Simulation summary

1. tetragonal K4Ba2Sb2O [No. 139]: r²SCAN static dielectric constant 38.4
2. cubic YIr3C [No. 221]: GGA-PBEsol magnetic moment 0.00 Bohr magnetons per atom
3. hexagonal CsPbSn4 [No. 191]: r2SCAN+rVV10, for the best-conducting or the mean polarisation lowest plasmon resonance energy (max-conductivity or avg. polarization) 10.38 eV
4. trigonal Be10P2Se7 [No. 156]: r2SCAN+rVV10 density ρ 3.84 g cm⁻³, energy above the convex hull of competing phases 17 meV per atom, E_coh per atom 4.18 eV/atom
5. Li2GeSeS2 [Cmc21]: r2SCAN+rVV10 E_f -0.99 eV/atom
6. alpha-MnSe [No. 225]: r2SCAN+rVV10 largest atomic magnetic moment 4.35 Bohr magnetons, net magnetization 0.00 T, energy of the lowest non-ferromagnetic order relative to the ferromagnetic state -100 meV per magnetic atom
7. cubic Sr3B2N4 [No. 221]: r²SCAN E_f -1.28 eV/atom
8. monoclinic Pr2ScRhO6 [No. 14]: r²SCAN static dielectric constant 19.0
9. trigonal MnFeSi [No. 164]: r²SCAN density ρ 6.57 g cm⁻³, E_coh per atom 4.45 eV/atom, electronic DOS g(EF) 0.447 per eV per atom
10. tetragonal Li4UO5 [No. 87]: r2SCAN+rVV10 cell volume per atom 9.8 Å³ per atom
11. cubic TaCr3H8 [No. 221], spin polarisation off: r²SCAN cell volume per atom 6.1 Å³ per atom
12. tetragonal CaThH4 [No. 123]: GGA-PBEsol resistivity of a square wire of width 8 nm at room temperature 20.0 μΩ cm
13. YAuGe [P63mc]: r²SCAN cell volume per atom 20.9 Å³ per atom; vs experiment: volume 20.52 Å³/atom (diffraction)
14. InSiS [R-3m]: a calculation of effective masses (r2SCAN on HSE06's structure, without spin-orbit coupling) hole effective mass in the lightest direction 0.26 m0, hole effective mass in the heaviest direction 3.43 m0, vertical energy spacing from the valence band edge to the next band below 0.40 eV, smallest splitting between the lowest and next conduction bands near the conduction band minimum 1.07 eV, minimum splitting between the top two valence bands near the VBM 0.30 eV, abs(Ec↑ − Ec↓) 0.00 eV
15. hexagonal CaAlGe [No. 194]: GGA-PBEsol ω_log 16.1 meV, λ × mean-squared phonon energy 95 meV²
16. orthorhombic CsCdScSe3 [No. 63]: r2SCAN, of the electrons alone, at long wavelengths birefringence Δn 0.458, refractive index n 2.394
17. Cs2PO3 [C2/m]: r2SCAN, of the electrons alone, at long wavelengths refractive index n 1.603, birefringence Δn 0.038
18. Mg2ZnAs2 [P3m1]: HSE magnetic moment 0.00 Bohr magnetons per atom
19. orthorhombic AlSbO4 [No. 18]: HSE calculated VBM–CBM gap 4.08 eV
20. hexagonal TiBeB4 [No. 191]: r²SCAN magnetic moment 0.00 Bohr magnetons per atom
21. CsBF4 [P4/n]: r²SCAN energy above the convex hull of competing phases 8 meV per atom
22. cubic Ti6AuIn [No. 225]: r²SCAN largest atomic magnetic moment 1.08 Bohr magnetons, net magnetization 0.65 T, abs((N_↑ − N_↓)/(N_↑ + N_↓)) at EF 60 %, energy of the lowest non-ferromagnetic order relative to the ferromagnetic state 12.6 meV per magnetic atom
23. cubic Cs2TlBiBr6 [No. 225]: r2SCAN+rVV10 density ρ 4.67 g cm⁻³, energy above the convex hull of competing phases 41 meV per atom, E_coh per atom 2.89 eV/atom
24. hexagonal ScBeSi [No. 187]: r²SCAN density ρ 3.01 g cm⁻³, E_coh per atom 4.79 eV/atom, electronic DOS g(EF) 0.37 per eV per atom
25. trigonal SrMg2Cl6 [No. 162]: r2SCANh cell volume per atom 25.3 Å³ per atom
26. monoclinic CoPdTe4 [No. 12]: r2SCAN+rVV10 largest principal plasma frequency 4.76 eV
27. hexagonal NaHgP [No. 194]: r2SCAN+rVV10 cell volume per atom 22.3 Å³ per atom
28. orthorhombic NaCuZrSe3 [No. 63]: HSE calculated minimum direct band gap 0.97 eV, density ρ 5.15 g cm⁻³, energy above the convex hull of competing phases 13 meV per atom; vs experiment: NaCuZrSe3 (Pnma): band gap 1.0 eV (powder, diffuse reflectance)
29. ThU3B8 [P6/mmm]: PBEsol, quasi-harmonic to first order PBEsol coefficient of linear thermal expansion (CLTE) at room temperature, averaged over the three axes 5.6 ×10⁻⁶ K⁻¹, DFT-PBEsol average linear TEC in the range 300–1000 K 7.6 ×10⁻⁶ K⁻¹, GGA-PBEsol mean Grüneisen coefficient at room temperature 1.26, PBEsol temperature derivative of pressure at constant volume at room temperature 3.27 MPa/K
30. rhombohedral BaSrTh2N4 [No. 166]: HSE calculated minimum direct band gap 1.22 eV, calculated band gap including spin-orbit coupling 0.94 eV
31. tetragonal Ag16O5 [No. 111]: r²SCAN cell volume per atom 17.4 Å³ per atom
32. tetragonal KGa2Al2 [No. 139]: phonons alone in PBEsol, at 300 K electronic mean free path ℓ at room temperature 15.0 nm